DFT results

## K3Sb (space group P63/mmc), at 4.5 GPa
vdW-DF-cx results
volume per atom: 34.0 Å³ per atom
experiment: K3Sb (P63/mmc) at ambient pressure: volume 42.02 Å³/atom (diffraction)

## MoNbP₃Ta (space group Amm2), under uniaxial strain of +2% in the [100] direction
PET-MAD-S 1.6 (machine-learned potential) results
volume per atom: 15.4 Å³ per atom

## cubic O₂Zr (space group Fm3̄m), under 3 GPa pressure
DFT-PBE results
volume per atom: 10.9 Å³ per atom
experiment: O2Zr (Fm-3m) at ambient pressure: volume 11.34 Å³/atom (diffraction)

## WP2 (space group C2/m), -0.5% biaxial strain in the (010) plane
SevenNet-0 (machine-learned potential) results
volume per atom: 14.8 Å³ per atom
experiment: unstrained WP2 (C2/m): volume 14.60 Å³/atom (diffraction)

## CoGaNa₂O₄ (space group C2/m)
DFT-r2SCAN results
volume per atom: 9.7 Å³ per atom

## GaSb
rSCAN results
volume per atom: 28.7 Å³ per atom

## TiNbGe2 (space group Amm2), -0.75% biaxial strain in the (100) plane
DFT-PBE results
volume per atom: 16.6 Å³ per atom

## GeO₆Ti₂ (space group C2)
DFT-PBEsol results
volume per atom: 17.0 Å³ per atom

## CuPt-ordered AsGa₂P (space group R3m), under uniaxial strain of +1.6% in the [0001] direction
GFN1-xTB (tight binding) results
volume per atom: 23.4 Å³ per atom

## AlTi (space group P6̄m2), +1.6% (112̄0) biaxial strain
DFT-PBEsol results
volume per atom: 16.6 Å³ per atom

## B2 RuTi
DFT-PBEsol results
volume per atom: 14.2 Å³ per atom
experiment: volume 14.42 Å³/atom (diffraction)

## GeSi2N4 (space group Pm), -0.75% biaxial strain in the (010) plane
GFN1-xTB (tight binding) results
volume per atom: 11.7 Å³ per atom

## C₄Si₅Sn (space group R3m), under 20 GPa pressure
GFN1-xTB (tight binding) results
volume per atom: 11.5 Å³ per atom

## Al₂As₂In₃Sb₃ (space group Imm2)
PET-OMAD-S (machine-learned potential) results
volume per atom: 29.6 Å³ per atom

## GeO₈SiTi₂ (space group Immm), +1.5% (001) biaxial strain
DFT-r2SCAN results
volume per atom: 9.7 Å³ per atom

## BRe₃ (space group Cmcm), under 5 GPa pressure
DFT-PBEsol results
volume per atom: 12.1 Å³ per atom
experiment: BRe3 (Cmcm) at ambient pressure: volume 12.21 Å³/atom (diffraction)